Computed values

Calculations on PdAgZnAl (P4/nmm) with r2SCAN yield a volume of 14.9 Å³/atom.
As measured, Cu3SbS4 (I-42m) has a volume of 19.55 Å³/atom (diffraction). With PET-MAD-S 1.6 (machine-learned potential), we obtain for Cu₃SbS₄ (P4̄3m) a volume of 21.0 Å³/atom.